According to revTPSS, the Nb-Au compound NbAu₂ (P6/mmm) has a theoretical energy band gap of 0.00 eV.
At the r²SCAN level, the yttrium manganese nickel antimonide Y₂MnNi₄Sb₃ (P-4m2) shows a total magnetic moment per atom of 0.42 μB per atom.
At the TASK level, Sr4Zr3O10 (I4/mmm) (+2% uniaxial strain along [110]) shows a theoretical energy band gap of 4.44 eV.
According to PET-OMAD-S (machine-learned potential), Zn2Al3GaTe8 (C2) has a B0 of 33 GPa.
According to SevenNet-l3i5 (machine-learned potential), the Mg-La-Zr compound Mg₃LaZr₂ (P4/mmm) has a modulus of rigidity (Hill average) of 16.23 GPa, a modulus of elasticity (Hill average) of 44.28 GPa, an elastic stiffness c11 of 67.91 GPa, an elastic stiffness c12 of 38.64 GPa, an elastic stiffness c13 of 54.21 GPa and an elastic stiffness c33 of 72.22 GPa.
According to r²SCAN, In2GaN3 (P3m1) (on the lattice of In2AlN3) has an average distance from each atom to its closest neighbor of 2.032 Å and a mean bond length between the Ga site and its 4 nearest neighbours of 2.007 Å.
At the r2SCAN+rVV10 level, LaZrNO2 (Imma) shows a theoretical energy band gap of 2.28 eV. Experimentally, LaZrNO2 (Pnma) has a band gap of 2.8 eV.
At the PET-OMAD-S (machine-learned potential) level, AgLiZnGeTe₄ (I-4) shows an atomic volume of 29.2 Å³ per atom.
According to GGA-PBEsol, CsRbBa2P2 (P-4m2) has a theoretical lowest direct bandgap of 0.901 eV.
According to GGA-PBEsol, cubic NiP₂ has a modulus of rigidity (Hill average) of 103.1 GPa, a modulus of elasticity (Hill average) of 256.1 GPa, an elastic stiffness c11 of 374.4 GPa, an elastic stiffness c12 of 60.66 GPa, an elastic stiffness c44 of 77.41 GPa and a Poisson's ratio (Voigt–Reuss–Hill average) of 0.242.
According to MVS, the tin sulfide Sn₃S (Pmm2) (+3% biaxial strain in the (001) plane) (remark: doubtful: the k-mesh, or the interpolation on it, may be too coarse) has an electronic density of states near the Fermi level (within about 0.2 eV) of 0.335 states/eV per atom and a mean magnitude of the group velocity on the Fermi surface of 8.136 10⁵ m/s.
At the PBEsol+D3 level, the barium calcium oxide BaCa₃O₄ (Pm-3m) (on the lattice of SrCa3O4) shows a Poisson's ratio (Voigt–Reuss–Hill average) of 0.289, a speed of sound (longitudinal, polycrystalline) of 7.260 km/s, a speed of sound (shear waves, polycrystal) of 3.954 km/s and a Debye temperature (elastic) of 541.1 K.